Computed values

With r²SCAN, we obtain for CuYOS (space group #129) (under 5 GPa) a lattice constant a of 3.766 Å, a cell parameter along the c axis of 8.155 Å, a mass density of 5.758 g/cc and a mean nearest-neighbor separation of 2.284 Å.

With r²SCAN, we obtain for AlCoIrZr (space group #216) a lattice constant a of 6.228 Å, a mass density of 10.15 g/cc, a mean nearest-neighbor separation of 2.697 Å, a shortest Ir nearest-neighbour distance of 2.697 Å and a largest Ir–ligand distance in the first coordination shell of 2.697 Å.

With HSE06, we obtain for In5Ga2P5As2 (space group R3m) (+0.75% biaxial strain in the (0001) plane) a lattice constant a of 4.158 Å, a cell parameter along the c axis of 70.67 Å, a mass density of 4.793 g/cc, a mean nearest-neighbor separation of 2.495 Å, a shortest As nearest-neighbour distance of 2.522 Å and a largest As–ligand distance in the first coordination shell of 2.645 Å.

With PBEsol, we obtain for BeZnS2 (space group P-4m2) a lattice constant a of 3.584 Å, a cell parameter along the c axis of 5.151 Å, a mass density of 3.475 g/cc, a mean nearest-neighbor separation of 2.168 Å, a shortest Zn nearest-neighbour distance of 2.294 Å and a largest Zn–ligand distance in the first coordination shell of 2.294 Å.

With HSE06, we obtain for PbCsCO3F (space group #187) (+1% biaxial strain parallel to (0001)) a lattice constant a of 5.497 Å, a cell parameter along the c axis of 4.968 Å, a mass density of 5.354 g/cc, a mean nearest-neighbor separation of 1.889 Å, a shortest C nearest-neighbour distance of 1.283 Å and a largest C–ligand distance in the first coordination shell of 1.283 Å. In the lab, unstrained PbCsCO3F (P-6m2) shows a = 5.389, c = 5.107 Å (293 K, diffraction).

With HSE06, we obtain for ZrGeO4 (space group #65) (under 4 GPa) a lattice constant a of 6.466 Å, a b lattice parameter of 6.620 Å, a cell parameter along the c axis of 3.047 Å, a mass density of 5.802 g/cc, a mean nearest-neighbor separation of 1.921 Å and a shortest Ge nearest-neighbour distance of 1.862 Å.

With r²SCAN, we obtain for Al3PtLa2 (space group #166) a lattice constant a of 5.675 Å, a cell parameter along the c axis of 13.65 Å, a mass density of 7.245 g/cc, a mean nearest-neighbor separation of 2.967 Å, a shortest La nearest-neighbour distance of 3.293 Å and a largest La–ligand distance in the first coordination shell of 3.476 Å.

With HSE06, we obtain for VAg2KO4 (space group #121) a lattice constant a of 5.822 Å, a cell parameter along the c axis of 7.470 Å, a mass density of 4.850 g/cc and a mean nearest-neighbor separation of 2.014 Å.

With r²SCAN, we obtain for ScSbSe (space group #129) a lattice constant a of 3.858 Å, a cell parameter along the c axis of 9.830 Å, a mass density of 5.577 g/cc and a mean nearest-neighbor separation of 2.804 Å.

Calculations on Zn2NiRh (space group #139) with r²SCAN yield a lattice constant a of 4.134 Å, a cell parameter along the c axis of 5.846 Å, a mass density of 9.718 g/cc, a mean nearest-neighbor separation of 2.531 Å and a Rh–neighbour distance averaged over the 8 closest atoms of 2.532 Å.

With r²SCAN, we obtain for LuPO4 (space group #125) a lattice constant a of 5.353 Å, a cell parameter along the c axis of 4.364 Å, a mass density of 7.169 g/cc, a mean nearest-neighbor separation of 1.685 Å and a P–neighbour distance averaged over the 4 closest atoms of 1.554 Å. Measurements on LuPO4 (I41/amd) find a density of 6.5 g/cm³ (single crystal, Ce-activated).

Calculations on Al2CuAg3 (space group #156) with PBEsol yield a lattice constant a of 2.850 Å, a cell parameter along the c axis of 13.30 Å, a mass density of 7.828 g/cc and a mean nearest-neighbor separation of 2.717 Å.